Simulation summary

DFT-r2SCAN predicts that V₃TiO₈ [P2/m, no. 10] (under an applied pressure of 10 GPa) has a lattice constant a of 4.483 Å, a lattice constant b of 2.841 Å, a lattice constant c of 9.040 Å, a density of 4.741 g/cm³, a mean distance to the nearest neighbour of 1.887 Å and a shortest distance from O to its first shell of neighbours of 1.855 Å.
DFT-r2SCAN gives CaKCO₃F [P6̄m2, no. 187] a lattice constant a of 5.086 Å, a lattice constant c of 4.468 Å, a density of 2.624 g/cm³ and a mean distance to the nearest neighbour of 1.772 Å. Experimentally, CaKCO3F (P-6m2) has a = 5.101, c = 4.455 Å (295 K, diffraction).
DFT-PBE predicts that Sn₂MgCdO₆ [R3, no. 146] (biaxially strained by -1.2% in the (112̄0) plane) has a lattice constant a of 5.413 Å, a lattice constant c of 14.47 Å, a density of 6.314 g/cm³, a mean distance to the nearest neighbour of 2.081 Å, a shortest distance from O to its first shell of neighbours of 2.057 Å and a longest distance from O to its first shell of neighbours of 2.227 Å.
DFT-PBE gives TaNbV2O8 [P-1] (spins ferromagnetic) a lattice constant a of 4.744 Å, a lattice constant b of 5.596 Å, a lattice constant c of 5.610 Å, a density of 6.214 g/cm³ and a mean distance to the nearest neighbour of 1.997 Å.
DFT-PBEsol predicts that NbAs₂ (niobium diarsenide) [C2/m, no. 12] (-0.5% strain applied along the [100] axis) has a lattice constant a of 9.287 Å, a lattice constant b of 3.368 Å, a lattice constant c of 7.770 Å, a density of 7.605 g/cm³, a mean distance to the nearest neighbour of 2.592 Å and a shortest distance from As to its first shell of neighbours of 2.444 Å. Experiment gives NbAs2 (C2/m) a = 9.402, b = 3.395, c = 7.821 Å (powder X-ray diffraction, on the paper's own axes). Experiment gives unstrained NbAs2 (monoclinic, C2/m) a density of 7.41 g/cm³.
DFT-PBE predicts that Co₂ErLuC₄ [Pmc2₁, no. 26] has a lattice constant a of 4.417 Å, a lattice constant b of 6.458 Å and a lattice constant c of 5.801 Å.
DFT-PBEsol predicts that NiFeBP [Pm, no. 6] (under an applied pressure of 8 GPa) has a lattice constant a of 4.065 Å, a lattice constant b of 3.199 Å, a lattice constant c of 5.636 Å, a density of 7.090 g/cm³, a mean distance to the nearest neighbour of 2.036 Å and a shortest distance from P to its first shell of neighbours of 1.963 Å.
DFT-PBE predicts that FeSi-type manganese monosilicide has a lattice constant a of 4.517 Å, a density of 5.984 g/cm³, a mean distance to the nearest neighbour of 2.279 Å and a shortest distance from Mn to another atom of 2.279 Å. As measured, MnSi (P213) has a = 4.557 Å (cubic) and a density of 5.9 g/cm³ (given as specific gravity).
DFT-PBE gives α-quartz germanium dioxide [P3₁21, no. 152] (under an applied pressure of 5 GPa) a lattice constant a of 4.848 Å, a lattice constant c of 5.683 Å, a density of 4.505 g/cm³, a mean distance to the nearest neighbour of 1.772 Å and a mean distance from the Ge site to its 4 nearest neighbours of 1.776 Å. Measurements on GeO2 (hexagonal, P3121) at ambient pressure find a density of 4.25 g/cm³ (298 K). Measurements on GeO2 (α-quartz type, P3121) at ambient pressure find a = 4.987, c = 5.652 Å (299 K).
DFT-PBE gives Mg₃P₂ (magnesium phosphide) [Pn3̄m, no. 224] a lattice constant a of 6.020 Å, a density of 2.053 g/cm³ and a mean distance to the nearest neighbour of 2.607 Å. Experiment gives it a = 5.92 Å (diffraction). Experiment gives Mg3P2 (Ia-3) a density of 2.055 g/cm³.
DFT-r2SCAN predicts that VTiSi₄ [P2/c, no. 13] has a lattice constant a of 5.842 Å, a lattice constant b of 4.664 Å, a lattice constant c of 5.824 Å, a density of 4.422 g/cm³, a mean distance to the nearest neighbour of 2.476 Å and a β of the conventional cell of 92.27 °.
DFT-PBE gives MoTiSi₄ [F222, no. 22] (+4.5% strain applied along the [001] axis) a lattice constant a of 4.651 Å, a lattice constant b of 8.144 Å, a lattice constant c of 8.945 Å, a density of 5.021 g/cm³, a mean distance to the nearest neighbour of 2.571 Å and a shortest distance from Ti to its first shell of neighbours of 2.623 Å.